Simulation summary

At the DFT (PBEsol) level, NaH6PO6 in P212121 (P = 5 GPa) shows a theoretical direct band gap of 5.769 eV. At the HSE06+D3(BJ) level, Sn3Hf2S10 in C2/m shows a theoretical direct band gap of 1.787 eV. At the LAK level, La4Ti3O12 in R-3 shows a theoretical direct band gap of 3.700 eV. In experiments on it, the band gap is 3.95 eV (powder, diffuse reflectance onset). At the GW (G0W0@HSE06) level, WMoZrO8 in Cm (ε_[010] = -1.5%, uniaxial) shows a theoretical direct band gap of 5.054 eV. At the PBEsol+SOC level, Ag2AlGaSe4 in I-4 shows a theoretical direct band gap of 0.648 eV. According to r²SCAN+rVV10, ZrHfSnS6 in P3m1 (on the lattice of ZrHfSnSe6) has a theoretical direct band gap of 1.968 eV. At the rVV10 level, C7H6P2 in P21 shows a theoretical direct band gap of 2.183 eV. At the TPSSh level, BeAs2 in C2/c (biaxial ε∥ = -1.6%, (001) plane) shows a theoretical direct band gap of 0.980 eV. According to HISS, Cr2BaO5 in Pmmn (ε_[001] = +3%, uniaxial) has a theoretical direct band gap of 3.871 eV. At the HSE06+D3(BJ) level, C8H10ClN3O in P-1 (P = 1.5 GPa) shows a theoretical direct band gap of 3.682 eV. According to DFT (PBEsol), InAsS3Se in P1 (constrained to the InPS3Se lattice) has a theoretical direct band gap of 1.682 eV. At the HISS level, 1T-Sc2CCl2 in P-3m1 shows a theoretical direct band gap of 2.446 eV and a hole effective mass (harmonic mean over directions) of 0.965 m_0. At the GW (G0W0@r²SCAN) level, HfRb4Te4 in I-42m shows a theoretical direct band gap of 3.954 eV. According to HSE06 hybrid DFT, PtSnTiSe6 in P312 has a theoretical direct band gap of 1.144 eV. According to DD-RSH-CAM, C3H4I2O2 in P21/c has a theoretical direct band gap of 5.713 eV. According to HSE06 hybrid DFT, germanium diselenide (GeSe2) in P3121 has a theoretical direct band gap of 2.192 eV and a hole effective mass (harmonic mean over directions) of 0.821 m_0. As measured, GeSe2 (P21/c) has a band gap of 2.5 eV (crystalline). According to HSE06 hybrid DFT, GaSc2F9 in P-3m1 has a theoretical direct band gap of 9.056 eV. According to mBJ, n = 2 Ruddlesden–Popper Ti2Sr3O7 (biaxial ε∥ = -4.5%, (110) plane) has a theoretical direct band gap of 3.145 eV. According to evGW0@r²SCAN, ZnHg2Cd2Se3S2 in Cm has a theoretical direct band gap of 0.863 eV. According to optB88-vdW, FeSi2 in Cmce has a theoretical direct band gap of 0.695 eV. Experimentally, it has a smallest direct gap of 0.85 eV (β, 298 K, optical measurements). According to r2SCAN meta-GGA, CdPbF4 in C2/m (constrained to the PbCuF4 lattice) has a theoretical direct band gap of 4.232 eV. At the HSE06+D3(BJ) level, InBi3S2Te4 in R3m shows a theoretical direct band gap of 0.774 eV. According to r²SCAN+rVV10, C3H5N3O8 in Cmc21 (-1% biaxial strain in the (001) plane) has a theoretical direct band gap of 4.082 eV. At the revPBE0 level, B2AsSb in R3m shows a theoretical direct band gap of 2.617 eV. According to HSE06@PBE, TaLaBa2O6 in R-3 (P = 6 GPa) has a theoretical direct band gap of 5.702 eV. According to HSE06 hybrid DFT, SrIn2SnO6 in R-3 (+1% biaxial strain in the (0001) plane, other dimensions held) has a theoretical direct band gap of 3.865 eV, an energy difference ΔE with respect to the unstrained lattice of 2.864 meV per atom and a direction-averaged in-plane stress σip (positive for tension) of 3.205 GPa. According to HSE06 hybrid DFT, LaYNa2O4 in P2/m has a theoretical direct band gap of 5.713 eV and a hole effective mass (harmonic mean over directions) of 1.277 m_0. According to HSE06 hybrid DFT, Ti3Si5C8 in P3m1 (biaxial ε∥ = +2%, (11-20) plane) has a theoretical direct band gap of 1.357 eV, an energy difference ΔE with respect to the unstrained lattice of 12.05 meV per atom and a direction-averaged in-plane stress σip (positive for tension) of 8.589 GPa. According to MN12-SX, AlRbP in C2/m has a theoretical direct band gap of 1.698 eV. According to HSE06+D3(BJ), C10H10Cl2CdN6O2 in P-1 (P = 2 GPa) has a theoretical direct band gap of 3.645 eV. At the HSEsol level, BaCaHgAs2 in Cmc21 shows a theoretical direct band gap of 0.749 eV. At the SCAN level, WTeO6 in Cmmm shows a theoretical direct band gap of 1.548 eV.